[DFT (LDA)] Co1 O2, nanosheet, two monolayers in the same orientation, oxygen above oxygen: net spin moment = 0.28 Bohr magnetons per atom
[DFT-PBE] Co1 Fe1 Ni1 (space group #156): net spin moment = 1.58 Bohr magnetons per atom; vs lab value: Fe0.333Co0.333Ni0.333 (alloy, Fm-3m): saturation moment per atom 1.702 μB (5 K, SQUID magnetometry)
[MS2] NiClBr, sheet, two layers, turned 180°, Cl over Cl: net spin moment = 0.67 Bohr magnetons per atom
[DFT (LDA)] S1 Se1 V1, nanosheet, double layer, interlayer rotation 180°, Se at the V top site: net spin moment = 0.00 Bohr magnetons per atom
[DFT-PBE] Au1 Ti1 (space group #187), superlattice period 1 + 1: net spin moment = 0.40 Bohr magnetons per atom
[DFT (LDA)] Al2 Co1 Ni1 (space group #123): net spin moment = 0.11 Bohr magnetons per atom
[DFT (LDA)] S4 Sn1 V1 (space group #10): net spin moment = 0.08 Bohr magnetons per atom
[WC] rhodochrosite (MnCO3) (space group R-3c) (remark: not the ground state): net spin moment = 1.00 Bohr magnetons per atom
[DFT-r2SCAN] Fe1 Sn1 Ti1 (space group #216) (remark: doubtful): net spin moment = 0.52 Bohr magnetons per atom
[WC] Co2 Ni2 Pd1 Pt1 (space group #156), superlattice period 1 + 1: net spin moment = 0.90 Bohr magnetons per atom
[DFT-PBE] Ni1 Si1 V6 (space group #200), superlattice period 1 + 1: net spin moment = 0.23 Bohr magnetons per atom
[DFT-HSE06] Mn1 S1 Se1 Zn1 (space group #156), superlattice period 2 + 2: net spin moment = 1.25 Bohr magnetons per atom
[SCAN] rutile VO2 (space group P42/mnm): net spin moment = 0.33 Bohr magnetons per atom
[DFT-PBEsol] EuIn2SiGe (space group P4mm), 1 + 1 superlattice: net spin moment = 1.38 Bohr magnetons per atom
[rVV10] Al2 Ga1 Sb4 Ti1 (space group #115): net spin moment = 0.12 Bohr magnetons per atom
[DFT-PBEsol] CrFeTe2 (space group Pmmn), 2 + 2 superlattice: net spin moment = 1.26 Bohr magnetons per atom
[BLYP] Co1 Mn1 Ni1 Pt1 (space group #47): net spin moment = 1.53 Bohr magnetons per atom
[HSEsol] CoBr2, sheet, two layers, turned 180°, Br over a deeper Br: net spin moment = 1.00 Bohr magnetons per atom
[DFT-PBEsol] Co4 Cu2 Ni1 Pt1 (space group #10), superlattice period 2 + 2: net spin moment = 0.93 Bohr magnetons per atom
[DFT-r2SCAN] CoCl2, sheet: net spin moment = 1.00 Bohr magnetons per atom
[DFT-HSE06] C1 Gd1 (space group #225): net spin moment = 3.54 Bohr magnetons per atom
[rev-vdW-DF2] Te2 V1, nanosheet, double layer, interlayer rotation 180°, Te at the V top site: net spin moment = 0.31 Bohr magnetons per atom
[DFT-r2SCAN] Sb2FeGaO6 (space group R3) (remark: not the ground state): net spin moment = 0.50 Bohr magnetons per atom
[LDA (VWN)] Co1 Cu1 (space group #123), superlattice period 3 + 3: net spin moment = 0.79 Bohr magnetons per atom